Calculated properties

HSE predicts that AgBSe2 in I-42d, #122 has a calculated Eg of 2.62 eV.
HSE predicts that MgCuGa in I4mm, #107 (in the MgPdGa lattice) has a calculated Eg of 0.00 eV.
optB86b-vdW predicts that L12 Mn3Ge in Pm-3m, #221 ((001)-plane biaxial strain: +2%, cell clamped out of plane) has a calculated Eg of 0.00 eV. When unstrained Mn3Ge (phase not stated) is measured, the band gap is 0 eV (a metal, no gap).
rVV10 predicts that Ba2SrMg2As4 in C2/m, #12 has a calculated Eg of 0.00 eV.
r²SCAN gives W3Ge4 in I4/mmm, #139 a calculated Eg of 0.00 eV.
GW (G₀W₀@HSE06) gives InNbF6 in Fm-3m, #225 a calculated Eg of 7.79 eV.
WC gives Si2GeSn in Cm, #8 (-1% [010] uniaxial strain) a calculated Eg of 0.00 eV.
PBE0+SOC predicts that SrCaNI in P-3m1, #164 ((0001) in-plane biaxial strain of -1.5%) has a calculated Eg of 3.67 eV.
HSE predicts that SnGe2SeTeS in Cm, #8 (remark: doubtful: it relaxed to a cell whose proportions differ from the given one's by over 8%) has a calculated Eg of 0.40 eV.
OFR2 gives Ti2VPt in P4/mmm (on the lattice of Hf2VPt) a calculated Eg of 0.00 eV.
GGA-PBEsol predicts that Ba2FeAgO6 in Fm-3m, #225 (remark: not the ground state) has a calculated Eg of 0.00 eV.
HISS gives Cu3Au-type Ni3Sn (ε = +1.6% along [001], all other strain components zero) a calculated Eg of 0.00 eV. In experiments on unstrained Ni3Sn (P63/mmc), the band gap is 0 eV (metallic, no gap).
HISS predicts that Ga2AlAsSb2 in P3m1, #156 has a calculated Eg of 0.32 eV.
HSE predicts that Ta5Pt in C2/m, #12 ((100)-plane biaxial strain: +1.5%, cell clamped out of plane) has a calculated Eg of 0.00 eV.
r2SCAN+D3(BJ) gives TlIn3H4S4 in P1, #1 a calculated Eg of 1.66 eV.
rVV10 gives C2FNO in P-1, #2 a calculated Eg of 3.90 eV.
HSE predicts that Li2MgTiSe4 in P2/m, #10 (in the Li2MgZrSe4 lattice) has a calculated Eg of 0.94 eV.
r2SCAN+SOC gives PdPtF6 in R-3 a calculated Eg of 0.00 eV.
HISS predicts that CaNbO3 in Imma, #74 has a calculated Eg of 0.00 eV.
HSE predicts that CaRuNiGa2 in I-4m2, #119 has a calculated Eg of 0.00 eV.
HISS predicts that TaRuNiZn in F-43m, #216 has a calculated Eg of 0.00 eV.
HSE12s gives NbCr3 in Immm, #71 a calculated Eg of 0.00 eV.
HSE gives ZrGeO4 in Cmmm, #65 ((010)-plane biaxial strain: -2.25%, cell clamped out of plane) a calculated Eg of 3.35 eV.
r²SCAN gives CdGa4Sb4Te in R3m, #160 a calculated Eg of 0.32 eV. When CdGa4Sb4Te (alloy, F-43m) is measured, the band gap is 0.8 eV (300 K, handbook value).
r2SCAN+rVV10 predicts that CdO in I4/m, #87 (+1.2% [100] uniaxial strain) has a calculated Eg of 0.55 eV. Experimentally, unstrained CdO (Fm-3m) has an optical gap of 2.5 eV.
PBEsol+D3(BJ) gives In2Ga2NSb3 in P3m1, #156 a calculated Eg of 0.00 eV.
MS1 predicts that InTe in Fm-3m, #225 has a calculated Eg of 0.00 eV. As measured, InTe (I4/mcm) has a band gap of 0.22 eV (polycrystal, optical absorption).
HSE gives Au2Al in I4/mcm, #140 a calculated Eg of 0.00 eV. When Au2Al (phase not stated) is measured, the band gap is 0 eV (metallic, no gap).
HSE12 predicts that AgCd2InSe2S2 in Fmm2, #42 has a calculated Eg of 1.78 eV.
DFT-LDA predicts that AgAl7 in P2/m, #10 has a calculated Eg of 0.00 eV.
HSE predicts that BaGa2Se2Te2 in Cccm has a calculated Eg of 1.88 eV.
HISS gives Li2AgSn in F-43m a calculated Eg of 0.00 eV.